Formula	Space group	System	Functional	Result	experiment
HfZrW2C4	P2/m	-	DFT (r2SCAN)	bulk modulus K 310 GPa	-
trigonal W$_3$ZrS$_7$Te	P3m1, #156	+1.6% isotropic strain within the (0001) plane	LAK	mean density of states in a window of roughly ±0.4 eV centred on E$_F$ 0.177 states/eV per atom	-
NbMoGa6	P4/mmm	-	DFT (r2SCAN)	theoretical density 8.209 g cm⁻³; average nearest-neighbor distance ⟨d$_{NN}$⟩ 2.678 Å; a 3.788 Å; lattice parameter c 8.560 Å; mean distance between the gallium site and the 12 closest atoms 2.798 Å	-
Y3ScAl4O12	Pm	-	hybrid DFT (HSE06)	a 5.107 Å; unit-cell edge length b 7.327 Å; lattice parameter c 5.309 Å; theoretical density 5.112 g cm⁻³; average nearest-neighbor distance ⟨d$_{NN}$⟩ 1.957 Å; β (conventional cell) 90.30 degrees	-
aluminium chloride	P21/c	at 8 GPa	TM	m$_e$* 0.73 m_e	-
ReO3-type WO$_3$	-	at 10 gigapascals	MS-B86bl	cell volume per atom 13.5 A^3/atom	WO3 (P21/c) at ambient pressure: volume 13.24 Å³/atom (diffraction)
rhombohedral O	R-3m, #166	at 1.5 gigapascals	rev-vdW-DF2	largest local magnetic moment (spin contribution) 0.813 Bohr magnetons; median of the optical transition energies 13.67 eV	-
cubic Sr$_2$HfPtO$_6$	Fm-3m, #225	at 10 gigapascals	hybrid DFT (HSE06)	calculated min. direct gap 3.997 eV; median of the optical transition energies 9.589 eV	-
monoclinic PdPt$_3$Si$_4$	Cm, #8	-	PET-OMat-S (machine-learned potential)	cell volume per atom 15.3 A^3/atom	-
HgSiSe	P3m1	-	hybrid DFT (HSE06)	mean density of states in a window of roughly ±0.2 eV centred on E$_F$ 0.235 states/eV per atom; average band velocity magnitude at E$_F$ 9.483 10⁵ m/s	-
rhombohedral In$_2$STe$_2$	R-3m, #166	-	r²SCAN+rVV10	enthalpy of formation -0.43 eV per atom	-
monoclinic LuGa$_3$C$_3$	Cc, #9	-	TASK	calculated E$_g$ 0.76 eV	-
chalcopyrite CdGeP$_2$	-	+2.4% equibiaxial strain in (110), other strain components zero	hybrid DFT (HSE06)	calculated E$_g$ 1.40 eV	CdGeP2 (chalcopyrite, I-42d): band gap 1.72 eV (300 K, direct, undoped)
Sr8Ir4CoCu3	R3m	-	SevenNet-0 (machine-learned potential)	enthalpy of formation -0.16 eV per atom	-
cubic TiPt$_2$Al	Fm-3m, #225	-	TM	mean density of states in a window of roughly ±0.2 eV centred on E$_F$ 0.812 states/eV per atom; average band velocity magnitude at E$_F$ 3.880 10⁵ m/s	-
chalcopyrite CuBSe2	I-42d	+1% biaxial strain in the (100) plane, other dimensions held	DFT (r2SCAN)	onset energy of strong light absorption (abs. coeff. 10/μm) 2.626 eV; R(589 nm) 30.48 %; 589 nm refractive index 3.466; 589 nm extinction coefficient 0.009; 193 nm refractive index 2.686; 193 nm extinction coefficient 1.818	-